DFT results

Task: estimate the r2SCAN result for HfN2Ti2Zr in Pm.
Answer: electrical resistivity at 300 K 36.2 μΩ·cm

Task: estimate the PBEsol result for TiMo2 in Fd-3m.
Answer: electrical resistivity at 300 K 14.2 μΩ·cm

Task: estimate the PBEsol result for CaGeRu2Si in I4mm.
Answer: electrical resistivity at 300 K 25.2 μΩ·cm

Q: What does r2SCAN give for alpha-zirconium in P6_3/mmc (shear strain of +3% between the [11-20] and [0001] directions)?
A: The electrical resistivity at 300 K is 44.8 μΩ·cm.
Experiment gives unstrained Zr (α hcp, P63/mmc) a resistivity of 40 μΩ cm.

Task: estimate the r2SCAN result for RuAl in P213.
Answer: electrical resistivity at 300 K 56.8 μΩ·cm
Experimentally, RuAl (Pm-3m) has a resistivity of 14.3 μΩ cm (polycrystal, 300 K, van der Pauw).

Q: What does r2SCAN give for CuPdY2 in Fm-3m?
A: The electrical resistivity at 300 K is 19.9 μΩ·cm.

Task: estimate the r2SCAN result for C2Hf2Ti in R-3m.
Answer: electrical resistivity at 300 K 23.7 μΩ·cm

Q: What does PBEsol give for LaRu in Pm-3m?
A: The electrical resistivity at 300 K is 45.3 μΩ·cm.

Task: estimate the r2SCAN result for AuTaTi in P4/nmm.
Answer: electrical resistivity at 300 K 30.3 μΩ·cm

Q: What does r2SCAN give for MgRh2Zn in Fm-3m?
A: The electrical resistivity at 300 K is 5.8 μΩ·cm.

Q: What does r2SCAN give for Ge2In2La in P-3m1?
A: The electrical resistivity at 300 K is 65.2 μΩ·cm.

Q: What does r2SCAN give for C2GeTi3 in P6_3/mmc (+0.8% biaxial strain parallel to (0001))?
A: The electrical resistivity at 300 K is 17.3 μΩ·cm.
In experiments on unstrained C2GeTi3 (312 MAX phase, P63/mmc), the resistivity is 28 μΩ cm (300 K).

Q: What does r2SCAN give for W4Mo in C2/m?
A: The electrical resistivity at 300 K is 5.4 μΩ·cm.

Q: What does r2SCAN give for N2VW in P-6?
A: The electrical resistivity at 300 K is 15.3 μΩ·cm.

Q: What does r2SCAN give for AlN2V4Zn in P-6m2?
A: The electrical resistivity at 300 K is 34.4 μΩ·cm.

Task: estimate the PBEsol result for GaHfTi2 in Pmmm.
Answer: electrical resistivity at 300 K 40.7 μΩ·cm

Task: estimate the PBEsol result for AuLa2Si in Amm2.
Answer: electrical resistivity at 300 K 109.2 μΩ·cm

Task: estimate the PBEsol result for InIr2SiSr2 in P4mm.
Answer: electrical resistivity at 300 K 36.3 μΩ·cm

Q: What does r2SCAN give for Mg4CuAl in I422?
A: The electrical resistivity at 300 K is 8.9 μΩ·cm.

Task: estimate the PBEsol result for Nb2Si6W in C222.
Answer: electrical resistivity at 300 K 41.0 μΩ·cm

Task: estimate the r2SCAN result for BGaNSb in P3m1 (+1.2% biaxial strain parallel to (0001)).
Answer: electrical resistivity at 300 K 46.4 μΩ·cm

Task: estimate the PBEsol result for Rh3YZr2 in P4/mmm.
Answer: electrical resistivity at 300 K 28.6 μΩ·cm

Q: What does PBEsol give for MgScAuCu in F-43m?
A: The electrical resistivity at 300 K is 15.0 μΩ·cm.

Q: What does r2SCAN give for B4Sc3 in Immm?
A: The electrical resistivity at 300 K is 34.0 μΩ·cm.